Compound & Space group & System & Theory & Remark & Result & measured \\
\hline
InBN₂ & Amm2, no. 38 & - & rev-vdW-DF2 & - & volume 12.0 Å³ per atom & - \\
Sc₃Ga₂N₅ & C2/m, no. 12 & -1.5% (100) biaxial strain & GGA-PBEsol & - & lattice constant a 10.30 Å; lattice constant b 3.063 Å; lattice constant c 7.427 Å; density 5.533 g/cm³; mean distance to the nearest neighbour 2.139 Å; shortest distance from Sc to its first shell of neighbours 2.164 Å & - \\
Ni₃Zn₂Al & P4/mmm, no. 123 & - & GGA-PBE & - & volume 12.1 Å³ per atom & - \\
BiSbTe₃ & - & two-dimensional crystal, -1.5% equibiaxial in-plane strain & DFT-LDA & - & computed smallest direct gap 1.065 eV & - \\
RuNiGe₂ & Pmc2₁, no. 26 & +1.2% (001) biaxial strain & r²SCAN & - & volume 14.2 Å³ per atom & - \\
γ-HMnO₂ & - & pressurized to 8 GPa & r²SCAN & - & electron effective mass 1.48 electron masses & - \\
PbBi₂TiO₆ & R3, no. 146 & +2% biaxial (0001) strain at constant perpendicular cell length & LDA+U & - & computed band gap 1.84 eV & - \\
B20 MnSi & - & uniaxially strained by -1.2% along [110] & GGA-PBEsol & - & volume 11.1 Å³ per atom & unstrained MnSi (P213): volume = 11.82 Å³/atom (diffraction) \\
MnTe & P63/mmc & -1.2% biaxial strain in the (0001) plane & r²SCAN & - & magnetic moment 1.58 μB per atom & - \\
Sb4SSe2Te3 & - & sheet & revPBE+D3(BJ) & doubtful & ionization energy 4.94 eV & - \\
cotunnite-type BaH₂ & - & uniaxially strained by +1.2% along [100] & GGA-PBEsol & - & energy relative to the unstrained cell 0.183 meV/atom; uniaxial stress, positive in tension 0.399 GPa & - \\
zinc-blende GeC & F4̄3m, no. 216 & +2% (001) biaxial strain & DFT-LDA & - & mean electronic relative permittivity 8.110; long-wavelength refractive index (mean over directions) 2.848; birefringence (extraordinary less ordinary index) -0.054 & - \\
HfW₃C₂ & P6₃/mmc, no. 194 & +2% biaxial (0001) strain at constant perpendicular cell length & DFT-LDA & - & density of states within about 0.4 eV of the Fermi level 0.781 states/eV per atom & - \\
Sr₄Bi₂PN & Amm2, no. 38 & - & r²SCAN & doubtful & density of states within about 0.2 eV of the Fermi level 0.278 states/eV per atom & - \\
eta2-AlCu & - & uniaxially strained by +2.4% along [001] & GGA-PBE & - & density of states within about 0.2 eV of the Fermi level 0.199 states/eV per atom & - \\
Cd₅Se₄Te & I4̄m2, no. 119 & - & DFT-LDA & - & volume 27.9 Å³ per atom & - \\
SnAs₂S₂Te₂ & I4̄m2, no. 119 & - & GGA-PBE & - & formation energy 0.13 eV per atom & - \\
BaSrZr₂O₆ & Amm2, no. 38 & -1.5% (100) biaxial strain & GGA-PBEsol & - & energy relative to the unstrained cell 7.837 meV/atom; mean in-plane stress, positive in tension -5.709 GPa & - \\
HfTaNiSi₂ & I4̄m2, no. 119 & - & DFT-LDA & - & density of states within about 0.2 eV of the Fermi level 0.873 states/eV per atom & - \\
BaZnFeH6 & F-43m & - & GGA-PBE & doubtful & hole mass (harmonic mean over directions) 7.274 m_e & - \\
double perovskite Rb₂AgSbBr₆ & - & in the K₂AgSbBr₆ lattice & r²SCAN & - & hole mass (harmonic mean over directions) 0.332 m_e & - \\
NaCrMn₃O₈ & P1̄, no. 2 & - & r²SCAN & doubtful: it includes the strain energy of another functional's geometry & formation energy -2.11 eV per atom & - \\
AlW₃ & Fm3̄m, no. 225 & - & PW91 & - & density of states at the Fermi level 0.873 states/eV per atom & - \\
Al₃InN₄ & P4̄3m, no. 215 & in the InGa₃N₄ lattice & PET-OMat-S (machine-learned potential) & - & lowest optical phonon at the zone centre (negative if imaginary) 195.2 cm⁻¹ & - \\
PdCo₅ & P6̄m2, no. 187 & -1.2% (112̄0) biaxial strain & MEAM (force field) & - & energy relative to the unstrained cell 3.874 meV/atom; mean in-plane stress, positive in tension -4.394 GPa & - \\
GaS & R3̄m, no. 166 & uniaxially strained by -2% along [11̄00] & PBE+D3(BJ) & - & energy relative to the unstrained cell 2.824 meV/atom; uniaxial stress, positive in tension -1.957 GPa & - \\
MgZn₃GeO₆ & R3m, no. 160 & - & SevenNet-l3i5 (machine-learned potential) & - & elastic constant C11 87.98 GPa; elastic constant C12 225.4 GPa; elastic constant C13 105.4 GPa; elastic constant C33 201.2 GPa; elastic constant C44 39.72 GPa & - \\
Cr₃Ge₂ & P6̄m2, no. 187 & - & GGA-PBEsol & - & bulk modulus 195 GPa & - \\
Co₂PdNi₃ & P3m1, no. 156 & -1.5% (0001) biaxial strain & EAM (force field) & - & volume 11.6 Å³ per atom & - \\
Nb₂W₂Mo & Cm, no. 8 & -1.5% (001) biaxial strain & GGA-PBEsol & - & volume 16.0 Å³ per atom & - \\
In3BP4 & R3m & - & PET-OMAD-S (machine-learned potential) & - & shear modulus (Hill average) 28.62 GPa; Young's modulus (Hill average) 75.96 GPa; elastic constant C11 100.3 GPa; elastic constant C12 56.71 GPa; elastic constant C13 47.12 GPa; elastic constant C33 166.8 GPa & - \\
MgCd3S2Se2 & Amm2 & +1.2% biaxial strain in the (010) plane & SevenNet-0 (machine-learned potential) & - & energy relative to the unstrained cell 1.764 meV/atom; mean in-plane stress, positive in tension 0.882 GPa & - \\